We ran GGA-PBEsol on a Sn substitutional on In in HgIn$_2$S$_4$ [I4$_1$/amd] (1 in 8) and found that its lattice parameter along the a axis is 7.715 angstrom, its lattice parameter c is 10.89 angstrom, its mean distance between the dopant and its 6 nearest neighbours is 2.638 angstrom and its atomic volume change ΔΩ/Ω$_0$ is 0.873 %.
When a Pb substitutional on Ga in SrLaGaO$_4$ [I4mm] (1 in 5) is calculated with GGA-PBEsol, the lattice parameter along the a axis is 3.938 angstrom, the lattice parameter c is 12.62 angstrom, the mean distance between the dopant and its 6 nearest neighbours is 2.263 angstrom and the atomic volume change ΔΩ/Ω$_0$ is 6.324 %.
We ran GGA-PBE on CdZnO$_2$ [R3m] and found that its lattice parameter along the a axis is 3.421 angstrom, its lattice parameter c is 17.21 angstrom, its D$_{calc}$ is 5.992 g/cc, its avg. NN distance r$_{NN}$ is 2.046 angstrom and its shortest interatomic distance is 1.964 angstrom.
When ZrMoTe$_8$ [P422] is calculated with GGA-PBEsol, the lattice parameter along the a axis is 6.446 angstrom, the lattice parameter c is 6.859 angstrom, the D$_{calc}$ is 7.038 g/cc, the avg. NN distance r$_{NN}$ is 2.833 angstrom and the shortest interatomic distance is 2.821 angstrom.
We ran GGA-PBEsol on a Ga substitutional on Sn (site 5 of 7) in SnC [R3m] (14.3% Ga) and found that its lattice parameter along the a axis is 3.524 angstrom, its lattice parameter c is 60.40 angstrom, its mean distance between the dopant and its 4 nearest neighbours is 2.097 angstrom and its atomic volume change ΔΩ/Ω$_0$ is -2.897 %.
We ran GGA-PBEsol on a Ga substitutional on Ge in GeSi$_2$N$_4$ [Cc] (1 in 4) and found that its lattice parameter along the a axis is 6.541 angstrom, its unit cell dimension b is 9.363 angstrom, its lattice parameter c is 5.692 angstrom, its mean distance between the dopant and its 4 nearest neighbours is 1.889 angstrom and its atomic volume change ΔΩ/Ω$_0$ is 0.754 %.
When a Si substitutional on Ga in In$_2$GaAlSb$_4$ [Pmm2] (1 in 4) is calculated with GGA-PBEsol, the lattice parameter along the a axis is 4.481 angstrom, the unit cell dimension b is 8.964 angstrom, the lattice parameter c is 6.350 angstrom, the mean distance between the dopant and its 4 nearest neighbours is 2.642 angstrom and the atomic volume change ΔΩ/Ω$_0$ is 0.808 %.
When WMo$_3$Se$_2$Te$_6$ [P3m1] is calculated with r2SCAN+rVV10, the lattice parameter along the a axis is 3.479 angstrom and the lattice parameter c is 27.85 angstrom.
We ran GGA-PBE on Cr3Si-type Mo$_3$Si and found that its lattice parameter along the a axis is 4.902 angstrom. Experiment gives it a = 4.89 Å (cubic).
When YSc$_2$N$_3$ [P$\bar{3}$m1] is calculated with GGA-PBEsol, the lattice parameter along the a axis is 3.253 angstrom and the lattice parameter c is 7.967 angstrom.
When stishovite (SiO2) [P42/mnm] is calculated with GGA-PBEsol, the lattice parameter along the a axis is 4.187 angstrom and the lattice parameter c is 2.676 angstrom. As measured, SiO2 (P42/mnm) has a = 4.18, c = 2.668 Å (stishovite).
We ran GGA-PBE on a C substitutional on N in hexagonal InN (1 in 18) and found that its lattice parameter along the a axis is 3.583 angstrom, its lattice parameter c is 5.817 angstrom, its mean distance between the dopant and its 4 nearest neighbours is 2.190 angstrom and its atomic volume change ΔΩ/Ω$_0$ is 0.472 %.
We ran GGA-PBEsol on Sn substituting for Sb in FeSb2 [Pnnm] (6.25% Sn) and found that its lattice parameter along the a axis is 5.796 angstrom, its unit cell dimension b is 6.426 angstrom, its lattice parameter c is 3.116 angstrom, its mean distance between the dopant and its 3 nearest neighbours is 2.577 angstrom and its atomic volume change ΔΩ/Ω$_0$ is 0.249 %.
We ran GGA-PBEsol on Co$_2$Ni$_2$Cu [R$\bar{3}$m] and found that its lattice parameter along the a axis is 2.453 angstrom, its lattice parameter c is 30.43 angstrom, its D$_{calc}$ is 9.388 g/cc, its avg. NN distance r$_{NN}$ is 2.433 angstrom and its shortest interatomic distance is 2.428 angstrom.
When a S substitutional on N (site 2 of 8) in TiGe$_3$Si$_2$N$_8$ [Pm] (1 in 24) is calculated with GGA-PBEsol, the lattice parameter along the a axis is 8.019 angstrom, the unit cell dimension b is 3.037 angstrom, the lattice parameter c is 8.087 angstrom, the mean distance between the dopant and its 3 nearest neighbours is 2.215 angstrom and the atomic volume change ΔΩ/Ω$_0$ is 2.764 %.
When a Ga substitutional on Zn in MgZn$_3$Te$_4$ [P$\bar{4}$3m] (8.33% Ga) is calculated with GGA-PBE, the lattice parameter along the a axis is 6.294 angstrom, the mean distance between the dopant and its 4 nearest neighbours is 2.812 angstrom and the atomic volume change ΔΩ/Ω$_0$ is 1.399 %.
When ScCu [R$\bar{3}$m] is calculated with GGA-PBE, the lattice parameter along the a axis is 4.612 angstrom, the lattice parameter c is 5.653 angstrom, the D$_{calc}$ is 5.191 g/cc, the avg. NN distance r$_{NN}$ is 2.824 angstrom and the mean bond length at the Cu site for 8-fold coordination is 2.825 angstrom.
When a Te substitutional on S (site 3 of 3) in Sn$_2$S$_3$Se [P3m1] (1 in 12) is calculated with PBE+D3(BJ), the lattice parameter along the a axis is 3.735 angstrom, the lattice parameter c is 11.81 angstrom, the mean distance between the dopant and its 3 nearest neighbours is 2.864 angstrom and the atomic volume change ΔΩ/Ω$_0$ is 2.457 %.
We ran GGA-PBEsol on NbP [I4$_1$md] and found that its lattice parameter along the a axis is 3.322 angstrom, its lattice parameter c is 11.27 angstrom, its D$_{calc}$ is 6.612 g/cc, its avg. NN distance r$_{NN}$ is 2.518 angstrom and its mean bond length at the Nb site for 6-fold coordination is 2.523 angstrom. Measurements on it find a = 3.334, c = 11.378 Å (β, NbAs type) and a density of 6.54 g/cm³ (tetragonal, theoretical density).
We ran PBE+D3(BJ) on InGa$_3$Se$_2$S$_2$ [P3m1] and found that its lattice parameter along the a axis is 3.749 angstrom and its lattice parameter c is 15.90 angstrom.
When Cs2PdC2 [P-3m1] is calculated with GGA-PBE, the lattice parameter along the a axis is 5.741 angstrom, the lattice parameter c is 5.304 angstrom, the D$_{calc}$ is 4.346 g/cc, the avg. NN distance r$_{NN}$ is 2.257 angstrom and the shortest interatomic distance is 1.272 angstrom. Measurements on it find a = 5.624 Å (X-ray powder diffraction).
We ran r²SCAN on a substitutional Pt dopant (site 2 of 2) in 4H-Ag (25% Pt) and found that its lattice parameter along the a axis is 2.832 angstrom, its lattice parameter c is 9.559 angstrom, its mean distance between the dopant and its 12 nearest neighbours is 2.853 angstrom and its atomic volume change ΔΩ/Ω$_0$ is -4.298 %.
We ran GGA-PBE on Zr substituting for Hf in Pb2HfTiO6 [Amm2] (1 in 4) and found that its lattice parameter along the a axis is 8.007 angstrom, its unit cell dimension b is 5.821 angstrom, its lattice parameter c is 6.001 angstrom, its mean distance between the dopant and its 6 nearest neighbours is 2.112 angstrom and its atomic volume change ΔΩ/Ω$_0$ is 0.493 %.
When BiSbSe$_2$I$_2$ [P2$_1$/m] is calculated with PBE+D3(BJ), the lattice parameter along the a axis is 8.626 angstrom, the unit cell dimension b is 4.157 angstrom, the lattice parameter c is 10.50 angstrom, the D$_{calc}$ is 6.551 g/cc, the avg. NN distance r$_{NN}$ is 2.866 angstrom and the angle β between the conventional lattice vectors a and c is 90.12 degrees.